Crystal  Space group  System  Theory  Remark  Result  experiment
Y₂ScInN₄  R3m  under an applied pressure of 8 GPa  DFT (PBEsol)  -  volume strain εV -3.968 %  -
Bi₄OSe₄Te  Cm  -  PBE+D3(BJ)  -  calculated smallest direct gap 0.323 eV  -
V₆BC₃  Amm2  -  PET-OMat-S (machine-learned potential)  -  ΔHf -0.49 eV/atom  -
Sr₂HfTiO₆  I4/m  -  DFT (PBEsol)  -  static dielectric constant 57.7  SrHf0.5Ti0.5O3 (alloy): static permittivity 62.8 (epitaxial film, grown at 750 °C)
HfTiN  Cmmm  -2% isotropic strain within the (100) plane  DFT (PBEsol)  -  longest N–X distance (X = first-shell neighbor) 2.166 Å; (100) out-of-plane strain 1.141 %  -
NbWV2S8  P-6m2  no spin  DFT-LDA  doubtful: it includes the strain energy of another functional's geometry  energy difference E − EFM (reference initialized as FM) -13.68 meV per V atom  -
CuAu-ordered Ga₂PAs  -  +1.6% equibiaxial strain in (001), other strain components zero  PBE+D3  -  calculated energy gap 0.61 eV  unstrained Ga2PAs (alloy, F-43m): band gap 2.0 eV (300 K)
MnTi₂O₄ spinel  -  -  DFT (PBEsol)  -  average DOS within approximately ±0.4 eV of the Fermi level 0.532 states/eV per atom; spin polarisation near the Fermi level -31.21 %; largest atomic spin magnetic moment 3.592 Bohr magnetons  -
BaZn₂As₂  Pnma  +1.5% strain applied along the [100] axis  PBE+D3(BJ)  -  calculated energy gap 0.17 eV  unstrained BaZn2As2 (tetragonal ThCr2Si2-type (beta), I4/mmm): band gap 0.23 eV (ceramic, four-probe dc conductivity)
TaWMo₂Se₈  Pmm2  -  r2SCAN+rVV10  doubtful  average DOS within approximately ±0.4 eV of the Fermi level 0.256 states/eV per atom  -
Sc₂YGa₂N₅  R3m  -  PET-OMat-S (machine-learned potential)  -  bulk elastic modulus 181 GPa  -
B2 RuTi  -  -  DFT (r2SCAN)  -  average DOS within approximately ±0.2 eV of the Fermi level 0.226 states/eV per atom; average Fermi velocity 7.436 10⁵ m/s  -
TiAl2  Cmmm  -1% uniaxial strain along [010]  PET-OMAD-S (machine-learned potential)  -  volume per atom 15.5 Å3/atom  unstrained TiAl2 (Cmmm): volume 16.09 Å³/atom (diffraction)
CoFe  Pm-3m  -  WC  -  ΔHf -0.03 eV/atom  -
CSi₃  P4̄m2  -  PET-OMAD-S (machine-learned potential)  -  volume per atom 14.6 Å3/atom  -
titania  P6₂22  -1% isotropic strain within the (101̄0) plane  GFN1-xTB (tight binding)  -  elastic strain energy 0.864 meV per atom; average in-plane normal stress (+ tensile, − compressive) -0.817 GPa  -
Cd₃SSeTe  P3m1  -  DFT (PBEsol)  -  volume per atom 28.7 Å3/atom  -
zinc-blende GaAs  F-43m  -1.5% uniaxial strain along [111]  DFT (PBE)  -  lowest zone-center optical phonon frequency (negative if imaginary) 253.5 cm-1  -
InAlO₃  P6₃/mmc  under an applied pressure of 1.5 GPa  DFT (PBEsol)  -  static dielectric constant 10.2  -
CuGaO2  P3m1  -  DFT-LDA  -  unit-cell edge length a 3.138 Å; unit-cell edge length c 5.337 Å; calculated density 6.029 g/cm³; nearest-neighbor distance averaged over all atoms 1.876 Å  CuGaO2 (R-3m): density 6.034 g/cm³ (X-ray)
Mg₂HgSeTe₂  I4̄m2  +2.4% isotropic strain within the (001) plane  DFT (PBEsol)  without LO-TO splitting  maximum zone-center phonon frequency (no LO-TO splitting) 255 cm-1  -
zirconium monosulfide  P4/nmm  +2% equibiaxial strain in (100), other strain components zero  DFT (PBE)  -  average DOS within approximately ±0.2 eV of the Fermi level 0.657 states/eV per atom; average Fermi velocity 5.045 10⁵ m/s; elastic strain energy 9.582 meV per atom; average in-plane normal stress (+ tensile, − compressive) 4.117 GPa  -
Ni₃Cu₅  Cm  +2.25% isotropic strain within the (001) plane  DFT (PBEsol)  -  volume per atom 11.2 Å3/atom  -
sulphur  P3₂21  -  DFT (PBE)  doubtful  volume per atom 34.0 Å3/atom  S (Fddd): volume 25.32 Å³/atom (diffraction)
Li₂CdZnP₂  R3m  -1.5% strain applied along the [11̄00] axis  HSE06@PBE  -  calculated energy gap 1.60 eV  -
YAl₅N₆  P2/m  -  DFT (PBEsol)  -  ΔHf -1.29 eV/atom  -
fluorite-type germania  -  -  DFT (r2SCAN)  doubtful: it includes the strain energy of another functional's geometry  ΔHf -1.05 eV/atom  GeO2 (amorphous): formation enthalpy -128.4 kcal/mol (298 K)
tetragonal SZO  -  +0.8% strain applied along the [001] axis  DFT (PBE)  -  unit-cell edge length a 5.802 Å; unit-cell edge length c 8.470 Å; calculated density 5.284 g/cm³; nearest-neighbor distance averaged over all atoms 2.215 Å; shortest Sr–neighbor distance in the first coordination shell 2.640 Å; longest Sr–X distance (X = first-shell neighbor) 2.901 Å  unstrained SrZrO3 (tetragonal perovskite, I4/mcm): density 5.3 g/cm³ (1173 K, theoretical density); unstrained SrZrO3 (tetragonal, I4/mcm): a = 5.85, c = 8.295 Å (high-temperature form, above 900 C)
Ge₁₁Sn  Cm  -  DFT (PBE)  -  ⟨dNN⟩ (Sn site, 4-fold coordination) 2.624 Å  -
CaIn₂Sn  P4/mmm  in the CaSnPb₂ lattice  DFT (r2SCAN)  -  average DOS within approximately ±0.2 eV of the Fermi level 0.508 states/eV per atom  -
SrPbZr2O6  Pmm2  -  DFT (PBEsol)  -  longest O–X distance (X = first-shell neighbor) 2.233 Å  -
TiIr2Al  P4/mmm  on the lattice of TiCo2Al  MACE-MPA-0 (machine-learned potential)  -  elastic tensor component C44 187.5 GPa; Voigt-Reuss-Hill Poisson ratio ν_VRH 0.338; longitudinal sound velocity vl (polycrystalline) 6.332 km/s; polycrystalline transverse sound velocity 3.131 km/s; Debye temperature ΘD from the average sound velocity 453.1 K  -